Calculated properties

compound; space group; case; functional; remark; result; expt.
rhombohedral Mo4ReS6Te4; R3m; -; r2SCAN+D3(BJ); -; "unit-cell parameter a 3.300 Å; length of lattice vector c 97.81 Å; crystallographic density Dx 6.874 g/cm^3; mean distance to the closest neighbouring atom 2.490 Å; min. Mo–1NN distance 2.411 Å; d_max from Mo to its first coordination shell 2.703 Å"; -
rhombohedral ordered Sn0.5Ge0.5Se; R-3m; -; DFT (r2SCAN); -; "unit-cell parameter a 4.107 Å; length of lattice vector c 20.21 Å; crystallographic density Dx 5.895 g/cm^3; mean distance to the closest neighbouring atom 2.876 Å"; -
rhombohedral dimanganese trisulfide; R-3c; biaxial ε∥ = -0.5%, (0001) plane; DFT-PBEsol; -; "unit-cell parameter a 5.655 Å; length of lattice vector c 15.60 Å; crystallographic density Dx 4.752 g/cm^3; mean distance to the closest neighbouring atom 2.265 Å; min. Mn–1NN distance 2.265 Å; d_max from Mn to its first coordination shell 2.301 Å"; -
rhombohedral Cu2NiSn; R3m; at 7.5 gigapascals; DFT (r2SCAN); -; "unit-cell parameter a 4.178 Å; length of lattice vector c 20.48 Å; crystallographic density Dx 9.798 g/cm^3; mean distance to the closest neighbouring atom 2.525 Å; min. Sn–1NN distance 2.514 Å; d_max from Sn to its first coordination shell 3.015 Å"; -
monoclinic GaIn5P4Sb2; Pm; -; DFT (r2SCAN); -; "unit-cell parameter a 7.418 Å; b lattice parameter 4.274 Å; length of lattice vector c 10.48 Å; crystallographic density Dx 5.053 g/cm^3; mean distance to the closest neighbouring atom 2.540 Å; angle between the a and c axes of the conventional cell 90.05 °"; -
UPt; Cmcm; +1.2% biaxial strain in the (001) plane; DFT-PBEsol; doubtful: a label or description may not fit the structure that was computed; "unit-cell parameter a 4.482 Å; b lattice parameter 9.296 Å; length of lattice vector c 3.903 Å; crystallographic density Dx 17.69 g/cm^3; mean distance to the closest neighbouring atom 2.643 Å; min. U–1NN distance 2.643 Å"; UPt (Cmcm): a = 3.703, b = 10.792, c = 4.391 Å (diffraction, on the paper's own axes)
rhombohedral La2SbSe; R-3m; -; DFT-PBEsol; -; "unit-cell parameter a 4.429 Å; length of lattice vector c 21.47 Å; crystallographic density Dx 6.536 g/cm^3; mean distance to the closest neighbouring atom 3.097 Å"; -
tetragonal CuP2U; I4/mmm; biaxial ε∥ = +1.5%, (001) plane; DFT-PBEsol; -; "unit-cell parameter a 3.778 Å; length of lattice vector c 17.83 Å; crystallographic density Dx 9.486 g/cm^3; mean distance to the closest neighbouring atom 2.548 Å; min. Cu–1NN distance 2.398 Å; d_max from Cu to its first coordination shell 2.672 Å"; "unstrained CuP2U (I4/mmm): a = 3.803 Å (tabulated in-plane U-U distance); unstrained CuP2U (tetragonal): density = 9.01 g/cm³"
tetragonal CoGaGe; P4/nmm; biaxial ε∥ = +2.4%, (001) plane; DFT-PBEsol; -; "unit-cell parameter a 4.014 Å; length of lattice vector c 5.387 Å; crystallographic density Dx 7.701 g/cm^3; mean distance to the closest neighbouring atom 2.462 Å; min. Ge–1NN distance 2.452 Å; d_max from Ge to its first coordination shell 2.907 Å"; -
monoclinic Cu2HfTe3; C2/m; -; hybrid DFT (HSE06); -; "unit-cell parameter a 20.38 Å; b lattice parameter 4.088 Å; length of lattice vector c 7.297 Å; crystallographic density Dx 7.591 g/cm^3; mean distance to the closest neighbouring atom 2.624 Å; angle between the a and c axes of the conventional cell 97.66 °"; a = 20.188, b = 4.054, c = 7.216 Å (crystal structure determination, on the paper's own axes)
rhombohedral C3HfTa2V; R3m; biaxial ε∥ = -2%, (0001) plane; DFT (r2SCAN); -; "unit-cell parameter a 3.057 Å; length of lattice vector c 30.76 Å; crystallographic density Dx 12.55 g/cm^3; mean distance to the closest neighbouring atom 2.153 Å; min. Ta–1NN distance 2.176 Å; d_max from Ta to its first coordination shell 2.268 Å"; -
rhombohedral zinc carbodiimide; R-3m; -2% strain applied along the [1-100] axis; r2SCAN+rVV10; -; "unit-cell parameter a 3.180 Å; length of lattice vector c 14.06 Å; crystallographic density Dx 4.206 g/cm^3; mean distance to the closest neighbouring atom 1.455 Å; min. N–1NN distance 1.228 Å; d_max from N to its first coordination shell 1.228 Å"; -
NiRh2Al3; P-3m1; -; DFT (r2SCAN); -; "unit-cell parameter a 4.167 Å; length of lattice vector c 5.119 Å; crystallographic density Dx 7.451 g/cm^3; mean distance to the closest neighbouring atom 2.531 Å"; -
tetragonal Nb4Ti; I4/m; at 1.5 gigapascals; DFT (r2SCAN); -; "unit-cell parameter a 7.321 Å; length of lattice vector c 3.291 Å; crystallographic density Dx 7.900 g/cm^3; mean distance to the closest neighbouring atom 2.801 Å; min. Ti–1NN distance 2.879 Å; d_max from Ti to its first coordination shell 3.291 Å"; -
orthorhombic O4S3Y4; Amm2; at 3 gigapascals; hybrid DFT (HSE06); -; "unit-cell parameter a 8.064 Å; b lattice parameter 3.736 Å; length of lattice vector c 11.91 Å; crystallographic density Dx 4.773 g/cm^3; mean distance to the closest neighbouring atom 2.248 Å; min. Y–1NN distance 2.173 Å"; -
trigonal HfS2SnTe2; P-3m1; -; r2SCAN+D3(BJ); -; "unit-cell parameter a 3.798 Å; length of lattice vector c 12.64 Å; crystallographic density Dx 6.481 g/cm^3; mean distance to the closest neighbouring atom 2.731 Å; min. Te–1NN distance 2.849 Å; d_max from Te to its first coordination shell 2.849 Å"; -